Within PET-OMAD-S (machine-learned potential), Ir2Cu intermetallic (I4/mcm) (under biaxial strain of -1% in the (001) plane) is found to have a mean atomic volume of 13 A^3/atom.
HfZrNi2Si4 (Pm) (+0.75% biaxial strain in the (001) plane) was studied in GGA-PBEsol, where its mean atomic volume equals 14 A^3/atom.
AlBN2 (P-3m1) was studied in PET-OMAD-S+D3(BJ) (machine-learned potential), where its mean atomic volume equals 12 A^3/atom.
MnFeNi2 intermetallic (I-4m2) (under biaxial strain of +2.4% in the (001) plane) was studied in GGA-PBEsol (remark: not the ground state), where its mean atomic volume equals 11 A^3/atom.
Within rev-vdW-DF2, copper tin oxide (CuSn3O4) (P4mm) (at a pressure of 3 GPa) is found to have a mean atomic volume of 15 A^3/atom.
Hg4SSeTe2 (P3m1) was studied in Stillinger-Weber (force field), where its mean atomic volume equals 30 A^3/atom.
Within non-SCC DFTB (tight binding), SiO2 (Ima2) (-1% biaxial strain in the (001) plane) is found to have a mean atomic volume of 16 A^3/atom. Experimentally, unstrained SiO2 (P3221) has a volume of 12.58 Å³/atom (298 K, diffraction).
Within GGA-PBEsol, lithium tantalum niobium sulfide (Li2TaNbS6) (R-3) (-1.5% strain applied along the [0001] axis) is found to have a mean atomic volume of 18 A^3/atom.
cadmium manganese oxide (CdMnO2) (R-3m) was studied in GGA-PBE, where its mean atomic volume equals 12 A^3/atom.
Within MACE-MPA-0 (machine-learned potential), lanthanum scandium titanium oxide (La2ScTiO6) (Fm-3m) is found to have a mean atomic volume of 13 A^3/atom.
Zn2SSe (P3m1) (under biaxial strain of +2% in the (0001) plane) was studied in GGA-PBEsol, where its mean atomic volume equals 21 A^3/atom.
Within PET-MAD-S 1.6+D3(BJ) (machine-learned potential), In3GaN4 (Pm) (+2% biaxial strain in the (010) plane) is found to have a mean atomic volume of 15 A^3/atom.
Within GGA-PBE, yttrium ruthenium phosphide (YRu2P2) (I4/mmm) (+2% strain applied along the [001] axis) is found to have a mean atomic volume of 16 A^3/atom.
Sn2GeSiO6 (R3) was studied in GGA-PBEsol, where its mean atomic volume equals 14 A^3/atom.
Within GGA-PBEsol, CoAg3 intermetallic (Pmm2) (+3% strain applied along the [100] axis) is found to have a mean atomic volume of 15 A^3/atom.
Within GGA-PBE, MoAs (P63/mmc) is found to have a mean atomic volume of 16 A^3/atom.